{"compound": "r-Al2Ti", "method": "PBEsol", "volume [Å³/atom]": 16, "experimental value": "Al2Ti (Cmmm): volume = 16.09 Å³/atom (diffraction)"}
{"compound": "cubic Ag3S4TiTl", "space_group": "P-43m, no. 215", "method": "PET-OMAD-S (machine-learned potential)", "volume [Å³/atom]": 25}